Calculations on rhombohedral RbLi2SbCl6 in No. 148 with DD-RSH-CAM yield a theoretical band gap of 5.5 eV. With DD-r2SCANH, we obtain for tetragonal CsCoC4O4 in No. 82 a theoretical band gap of 6.8 eV. With DFT-HSE06, we obtain for monoclinic CaTaO2 in No. 12 a theoretical band gap of 0.0 eV. With DFT-r2SCAN, we obtain for cubic ordered YAs0.75P0.25 in No. 221 (on the lattice of Pu4As3P) a theoretical band gap of 0.0 eV. Calculations on orthorhombic FePt6Pd in No. 25 with DFT-PBEsol yield a theoretical band gap of 0.0 eV. Calculations on SrCaMgIn7 in P-4m2 with DFT (LDA) yield a theoretical band gap of 0.0 eV. With DSH, we obtain for beta-FeSi2 (-2% biaxial strain in the (010) plane) a theoretical band gap of 1.5 eV. In experiments on unstrained FeSi2 (β, Cmce), the band gap is 0.85 eV (direct, approximate). With DFT-PBEsol, we obtain for cubic LiPt3 in No. 221 (on the lattice of ErPt3) a theoretical band gap of 0.0 eV. Calculations on monoclinic CHP5O3 in No. 9 with HSE06+D3 yield a theoretical band gap of 1.6 eV. Calculations on Ti2Ta2CoAl7 in Imm2 (-1.5% biaxial strain in the (001) plane, other dimensions held) with DFT-r2SCAN yield a theoretical band gap of 0.0 eV. With HSE12s, we obtain for BaEu2Cu6Al3 in C2/m (+3.6% biaxial strain in the (010) plane) a theoretical band gap of 0.0 eV. With v2-sregTM, we obtain for tetragonal ScIrRh2 in No. 123 a theoretical band gap of 0.0 eV. Calculations on Y2NiAl4Si2 in I4/mmm with rMS-RPBEl yield a theoretical band gap of 0.0 eV. Calculations on beta-GaS (+2.25% shear strain between [11-20] and [1-100]) with LC-ωPBE yield a theoretical band gap of 7.0 eV. When unstrained GaS (beta polytype, hexagonal, P63/mmc) is measured, the band gap is 2.59 eV (77 K). Calculations on orthorhombic Rb2MnBr4 in No. 69 (+2% uniaxial strain along [001], other dimensions held) with DFT-PBEsol yield a theoretical band gap of 2.1 eV. With r2SCAN+rVV10, we obtain for hexagonal Zr5Ta in No. 189 (on the lattice of Ti5Ta) a theoretical band gap of 0.0 eV. With DFT-PBEsol, we obtain for tetragonal RbO4Cl in No. 137 a theoretical band gap of 5.6 eV. With PBE0, we obtain for La2Sn2O7 pyrochlore (-3% uniaxial strain along [001]) a theoretical band gap of 5.1 eV. Experiment gives unstrained La2Sn2O7 (pyrochlore, Fd-3m) a band gap of 4.3 eV. Calculations on monoclinic NaInAs in No. 12 (-0.5% biaxial strain in the (001) plane) with BLYP yield a theoretical band gap of 0.0 eV. With DFT-HSE06, we obtain for B2 PdAl (+1% uniaxial strain along [111], other dimensions held) a theoretical band gap of 0.0 eV. With DFT-HSE06, we obtain for monoclinic SnGe5 in No. 11 (+1.5% biaxial strain in the (001) plane, other dimensions held) a theoretical band gap of 0.0 eV. With Hartree-Fock, we obtain for monoclinic ordered AgCNTe0.75S0.25 in No. 6 (+1.5% biaxial strain in the (001) plane) a theoretical band gap of 8.6 eV. Calculations on tetragonal NaNbO3 in No. 99 with DFT-HSE06 yield a theoretical band gap of 3.1 eV. In experiments on NaNbO3 (Pbcm), the band gap is 3.4 eV (approximate typical value). With DFT-HSE06, we obtain for tetragonal ordered Hf0.5Ti2.5Si2 in No. 83 a theoretical band gap of 0.0 eV. With DFT-r2SCAN, we obtain for Sc3IrO6 in R-3 (-1% biaxial strain in the (0001) plane) a theoretical band gap of 2.5 eV. With DFT-HSE06, we obtain for orthorhombic TaWMo4RhIr in No. 25 a theoretical band gap of 0.0 eV. With PBEsol+DMFT, we obtain for trigonal ordered VS1.5Se0.5 in No. 156 a theoretical band gap of 0.0 eV. Calculations on tetragonal La2Rh4FeSb3 in No. 115 with HSE03 yield a theoretical band gap of 0.0 eV. Calculations on triclinic C22H4F8O2 in No. 2 (at 4 GPa) with rVV10 yield a theoretical band gap of 1.4 eV. Calculations on monoclinic Ag3TlGa2Se6 in No. 12 with DFT-r2SCAN yield a theoretical band gap of 0.0 eV. With HSE06+D3(BJ), we obtain for orthorhombic V2TiReS8 in No. 25 (Pmm2 order with 0% unlike pairs) a theoretical band gap of 0.0 eV. With DFT (LDA), we obtain for tetragonal Ta5AgIn4 in No. 123 (at 16 GPa) a theoretical band gap of 0.0 eV.